Computed values

- tetragonal KNbO2S in P4mm, tetragonal: DFT (PBE) lattice constant a 3.847 Å, lattice constant c 6.396 Å
- monoclinic Hf4Ti4C5 in C2/m, monoclinic: SevenNet-l3i5 (machine-learned potential) transverse speed of sound in a polycrystal 3.006 km/s, elastic Debye temperature 414.3 K
- luzonite-type AlGa3As4: PW91 transverse speed of sound in a polycrystal 2.933 km/s, elastic Debye temperature 336.7 K
- hexagonal BaAlBO3F2 in P-62c, hexagonal, neutral v_{Al} center, pure-element reservoirs, 48-atom supercell: DFT (PBEsol) formation energy 12.5 eV
- triclinic Zn4Ge2SnSiN8 in P1, triclinic: DFT (PBE) mean electronic relative permittivity 6.226
- trigonal Ge2SbAuTe5 in P3m1, trigonal, Bi_{Ge} center (site 1 of 2), site fraction 1/8: rVV10 substitution energy -0.2 eV
- SnSeS, two-dimensional crystal: PBE+D3(BJ) (remark: doubtful: it includes the strain energy of another functional's geometry) energy of mixing from SnSe2 and SnS2 as such sheets 3.098 meV/atom
- rhombohedral Cd2SSe in R3m, rhombohedral: HSE06 hybrid DFT theoretical band gap 1.6 eV
- Cd2Zn3S5 in R3m, (11-20) surface, 7.9 Å film: DFT (PBE) ionization energy 6.1 eV
- tetragonal Fe4SbAs in P4mm, tetragonal, neutral v_{Fe} center (next to 4 As, 4 Fe and 1 Sb), 24-atom simulation cell: DFT (PBEsol) mean outward shift of the defect site's first shell of neighbours -0.039 Å, largest shift of a host atom 0.212 Å
- tetragonal titanium hydride (101), t_film = 7.6 Å: DFT-LDA work function 4.5 eV
- B1 barium oxide, neutral v_{O} center, 32-atom simulation cell: PBE+D3(BJ) (remark: doubtful: a missing or small moment may come from starting with too little spin, or none) theoretical widest gap near the Fermi level 2.018 eV; vs experiment: undoped BaO (Fm-3m): band gap = 4.2 eV (single crystal)
- rock-salt hafnium carbide (001), t_film = 7.0 Å: PET-OMAD-S (machine-learned potential) surface energy 1.9 J/m2; vs experiment: HfC (phase not stated): mean surface energy = 2.13 J/m² (1723 K, multiphase equilibrium)
- Cr3Si-type Nb3Si, neutral v_{Si} center, Nb-rich limit, 32-atom supercell: DFT (PBE) formation energy 3.1 eV
- RuMnO4 in Cmmm: DFT (PBE) (remark: doubtful) net magnetic moment 0.2 μB/atom
- 3R-niobium diselenide, two-dimensional crystal, 2-layer stack: DFT (PBEsol) (remark: doubtful: the result may have an error that comes from the set-up or the analysis) work function 5.6 eV; vs experiment: NbSe2 (P63/mmc): work function = 5.9 eV
- rhombohedral Mg6ZnS7 in R-3m, rhombohedral, neutral S_{Mg} center (site 3 of 3), pure-element reservoirs, 42-atom supercell: DFT (PBE) formation energy 5.8 eV
- monoclinic BiSbS3 in P2_1/m, monoclinic, two-dimensional crystal, 3-layer stack: HSE06@PBE theoretical band gap 1.1 eV
- Ni3In2Sb2, film with its surfaces parallel to the (001) planes, ~10 Å thick, indexed on the ordered crystal's axes: PW91 theoretical band gap 0.0 eV
- diyttrium carbide electride (11-20), t_film = 7.1 Å: DFT-LDA (remark: doubtful: it includes the strain energy of another functional's geometry) surface energy 1.4 J/m2
- tetragonal Bi2NbVO8 (100) in I-4m2, tetragonal, t_film = 11.1 Å: DFT-LDA (remark: doubtful: it includes the strain energy of another functional's geometry) surface energy 0.5 J/m2
- monoclinic W2S3Se in Cm, monoclinic, two-dimensional crystal, 1 ML: PBE+D3(BJ) mean distance to the nearest neighbour 2.429 Å, height between the outermost atoms 3.309 Å, lattice constant a 3.190 Å, lattice constant b 5.520 Å
- FeSb2 in Pnnm, (010) surface, 13.0 Å film: DFT (PBE) theoretical band gap 0.0 eV; vs experiment: bulk FeSb2 (marcasite, Pnnm): band gap = 0.03 eV (single crystal, electrical resistivity)
- monoclinic HfZrN2 (010) in C2/m, monoclinic, t_film = 6.4 Å: DFT (PBE) work function 3.1 eV
- VPtSi, film with its surfaces parallel to the (110) planes, ~8 Å thick, indexed on the ordered crystal's axes: vdW-DF-C09 work function 4.5 eV
- rhombohedral HfSiC2 (11-20) in R3m, rhombohedral, t_film = 8.3 Å: DFT-LDA ionization energy 4.1 eV
- monoclinic Ti2Ni2PtSi in P2_1/m, monoclinic: DFT (PBEsol) (remark: doubtful: it includes the strain energy of another functional's geometry) formation energy -0.7 eV/atom
- tetragonal MgCd2ZnSe4 in I-4, tetragonal, Na_{Mg} center, site fraction 1/4: DFT (PBE) substitution energy 1.8 eV
- rhombohedral SnGeSSe (11-20) in R3m, rhombohedral, t_film = 8.0 Å: PBE0@PBE ionization energy 5.4 eV
- nickel monoaluminide, film with its surfaces parallel to the (110) planes, ca. 8 Å thick: vdW-DF work function 4.5 eV
- monoclinic GeSi2N4 in Cc, monoclinic: TASK theoretical widest gap near the Fermi level 4.729 eV, theoretical gap between filled and empty levels 4.729 eV
- Re2MoO9 in Cmmm, P substituting for O (site 3 of 4), 1 in 18: DFT (PBE) lattice constant a 7.361 Å, lattice constant b 12.91 Å, lattice constant c 3.975 Å, mean distance from the doped site to its 2 nearest neighbours 2.151 Å, change in volume per atom 5.265 %